First-principles data

FeNiAu₂ (space group #99) by optPBE-vdW -> average volume per atom 15.0 Å^3/atom
TiV₃Sn₂Ge₂ (space group #156) by PET-OMat-S (machine-learned potential) -> average volume per atom 18.1 Å^3/atom
Cu₂HgGeSe₂Te₂ (space group #1) by DFT (PBEsol) -> average volume per atom 25.4 Å^3/atom
C₂H₅Cl (space group #14), at 2 GPa by HSE06+D3(BJ) -> average volume per atom 8.9 Å^3/atom; vs experimental value: C2H5Cl (P21/c) at ambient pressure: volume 10.85 Å³/atom (100 K, diffraction)
TiNb6In (space group Amm2), at 6 GPa by SevenNet-0 (machine-learned potential) -> average volume per atom 18.0 Å^3/atom
ordered Cs₀.₇₅Rb₀.₂₅Cl (space group #229) by PET-MAD-S 1.6 (machine-learned potential) -> average volume per atom 34.5 Å^3/atom
ordered In₀.₈₇₅Ga₀.₁₂₅Sb (space group #115), uniaxial strain ∥ [110]: +1.6% by PET-MAD-S 1.6+D3(BJ) (machine-learned potential) -> average volume per atom 33.8 Å^3/atom
C₂₀H₈S₂ (space group #14), at 2 GPa by HSE06+D3 -> average volume per atom 9.7 Å^3/atom; vs experimental value: C20H8S2 (P21/c) at ambient pressure: volume 10.75 Å³/atom (173 K, diffraction)
ordered Ga₀.₅Al₀.₅Sb (space group #8) by DFT (r2SCAN) -> average volume per atom 23.5 Å^3/atom
Ag3Hg2In3Se8 (space group P-4) by DFT (LDA) -> average volume per atom 27.6 Å^3/atom
Rb₂NaFeBr₆ (space group #225) by M06-SX (remark: not the ground state) -> average volume per atom 31.5 Å^3/atom
MgHg4Zn3Se8 (space group P3m1) by DFT (PBEsol) -> average volume per atom 26.1 Å^3/atom
Y₂FeC₂ (space group #12), ferromagnetic by DFT (PBEsol) -> average volume per atom 15.1 Å^3/atom
Mn₂Fe₃Pt₃ (space group #160), at 9 GPa by MACE-MPA-0 (machine-learned potential) -> average volume per atom 13.0 Å^3/atom
TaCu₃Al (space group #63) by DFT (PBEsol) -> average volume per atom 13.2 Å^3/atom
Cr₂MoVN₄ (space group #187), (0001)-plane biaxial strain: -0.75% by DFT (PBEsol) -> average volume per atom 8.4 Å^3/atom
Nb₈Ni₃Pd (space group #12) by HISS+SOC -> average volume per atom 15.6 Å^3/atom
BaIr₂Tl₅ (space group #71), at 1.5 GPa by PET-MAD-S 1.6 (machine-learned potential) -> average volume per atom 25.4 Å^3/atom
RhRu₆Pt (space group #187) by DFT (r2SCAN) -> average volume per atom 13.7 Å^3/atom
Co2Ag3Al3 (space group P4/mmm), at 7.5 GPa by DFT (LDA) -> average volume per atom 13.0 Å^3/atom
Mo2Ru3 (space group P3m1) by DFT (PBEsol) -> average volume per atom 14.1 Å^3/atom
C₂I₄O₂Pt₂ (space group #15) by rVV10 -> average volume per atom 28.3 Å^3/atom
Ta₂Ge (space group #140) by DFT (PBEsol) -> average volume per atom 16.5 Å^3/atom
CaRu₂S₅O (space group #8), uniaxial strain ∥ [100]: +1% by CHGNet 0.3.0 (machine-learned potential) -> average volume per atom 17.1 Å^3/atom